a search for hops corrected in HSE06 (with a learned potential, which alone relaxed some or all structures) predicts that Dy2Pt2O7 in Imma (remark: here with no correction for the supercell's size) has a HSE06 migration barrier of interstitial Cu along the lowest-energy path of 0.92 eV.
r2SCAN meta-GGA predicts that a (101)-oriented surface of Y-Cu-Ga compound YCu₆Ga₆ in Immm has a r2SCAN molecular adsorption energy of NH₃ of -1.13 eV.
HSE06 hybrid DFT predicts that CaAs₂O₆ in Pbcn has a calculated minimum direct band gap of 5.29 eV and a mass per unit volume of 3.44 g/cm³.
r2SCAN meta-GGA gives the zirconium zinc aluminum arsenide ZrZnAl₂₂As₂₄ in P3m1 a mass per unit volume of 3.81 g/cm³, an energy above the convex hull of competing phases of 40 meV atom⁻¹ and an E_coh per atom of 3.83 eV atom⁻¹.
r2SCAN meta-GGA predicts that LaBN₂ in P1̄ has an ion-clamped dielectric constant (r²SCAN) of 6.26.
r2SCAN meta-GGA predicts that the Ti-Co-Ga compound Ti₃Co₄Ga in R3̄m has a magnetization M of 0.4 μ_B/atom.
r2SCAN+rVV10 gives the rubidium gallium telluride RbGa₃Te₄ in Cm a magnetization M of 0.0 μ_B/atom.
r2SCAN+rVV10 gives a (100)-oriented MoSi₇Se₈S₇F surface in P1 an E_surf of 0.1 J/m².
r2SCAN meta-GGA gives DyCu4Al8 in I4/mmm (face: (0 0 1)) a (001) surface energy (lowest-energy termination) of 1.23 J/m².
r2SCAN+rVV10 predicts that Na₂Pd₅AlI₂Br₂ in I4/mmm has a volume of 23 A^3/atom.
r2SCANh predicts that NaZn₅V₅O₁₇(SO₄) in P1 has a calculated energy gap of 3.8 eV.
r2SCAN meta-GGA gives the Ni-Tl-Pb-Bi compound Ni₄TlPb₄Bi₈ in P2₁ a mass per unit volume of 9.71 g/cm³, an energy above the convex hull of competing phases of 37 meV atom⁻¹, an E_coh per atom of 2.95 eV atom⁻¹ and a D(E_F) of 0.36 per eV per atom.
r2SCAN+rVV10 gives a (108)-oriented surface of Rh-Pd-Zn-In compound Rh₂Pd₆ZnIn₇ in P4/mmm a workfunction of 4.7 eV.
r2SCAN meta-GGA predicts that the (111) surface of KLa3S2F6 in P4mm has an E_surf of 0.7 J/m².
r2SCAN meta-GGA predicts that a neutral silicon vacancy defect (v(Si)) in Si₂As₂H₇ in P1̄ (Si-rich) has an E_f of 0.1 eV.
r2SCAN meta-GGA predicts that the (310) surface of Y4GaThS4 in I4/m (remark: on (310), N next to Th, H to Ga, Th and Y) has an adsorption energy ΔE_ads of NH₃ dissociated into neighboring fragments, calculated with r2SCAN of -1.19 eV.
r2SCAN meta-GGA gives the Pd-Al compound Pd₃Al in Pm3̄m a bulk modulus K of 182 GPa.
r2SCAN meta-GGA gives the (211) surface of Ba4Sr4Zn4TaW3O24 in P-43m an E_surf of 1.0 J/m².
r2SCAN meta-GGA gives the silver interstitial (Agᵢ) in lead mercury aluminum telluride PbHg₆Al₈Te₂₀ in I4̄ (remark: may include the filling of a band) a binding energy of a single interstitial Ag atom of 0.24 eV.
r2SCAN+U gives the samarium nickel manganese oxide Sm₂NiMnO₆ in P2₁/c a mass per unit volume of 7.55 g/cm³ and an energy above the convex hull of competing phases of -49 meV atom⁻¹.
r2SCAN meta-GGA gives the Ti-Ni-Bi compound Ti₄NiBi₂ in I4/mcm a mass per unit volume of 8.16 g/cm³, an energy above the convex hull of competing phases of -45 meV atom⁻¹, an E_coh per atom of 4.33 eV atom⁻¹ and a D(E_F) of 0.41 per eV per atom.
r2SCAN meta-GGA gives the Th-Ga compound ThGa₄ in P6/mmm an enthalpy of formation of -0.4 eV atom⁻¹.
r2SCAN meta-GGA predicts that the (10-10) surface of Y3SnN in P63/mmc has an E_surf of 0.9 J/m².
RPBE predicts that a (001)-oriented surface of magnesium palladium silicide Mg₂Pd₅Si in Pbam has a DFT-RPBE adsorption energy E_ads of H of -0.24 eV.
r2SCAN+U predicts that CoHf(BO₃)₂ in R3̄ has a G of 79 GPa and an E-modulus of 204 GPa.
r2SCAN+rVV10 predicts that CdBeSiS₄ in I4̄ has a bulk modulus K of 57 GPa.
r2SCAN meta-GGA gives Hf₆Ta₂PbSnB₁₄ in P3m1 a mass per unit volume of 11.48 g/cm³, an energy above the convex hull of competing phases of 104 meV atom⁻¹, an E_coh per atom of 6.96 eV atom⁻¹ and a D(E_F) of 0.23 per eV per atom.
r2SCAN+rVV10 gives BeGaAsTe in P222₁ a volume of 22 A^3/atom.
HSE06 hybrid DFT predicts that the aluminum arsenide AlAs in Pbam has a calculated minimum direct band gap of 2.35 eV. Measurements on AlAs (F-43m) find a smallest direct gap of 3.02 eV (at room temperature).
r2SCAN meta-GGA predicts that the gold aluminum telluride AuAlTe₂ in I4̄2d has a magnetization M of 0.0 μ_B/atom.
r2SCAN meta-GGA gives CuSbF₆ in R3̄ a mass per unit volume of 4.18 g/cm³, an energy above the convex hull of competing phases of 58 meV atom⁻¹ and an E_coh per atom of 3.64 eV atom⁻¹.
r2SCAN meta-GGA predicts that the manganese arsenide Mn₂As in P4/nmm has a mass per unit volume of 6.52 g/cm³, an energy above the convex hull of competing phases of -2 meV atom⁻¹, an E_coh per atom of 3.47 eV atom⁻¹ and a D(E_F) of 0.42 per eV per atom.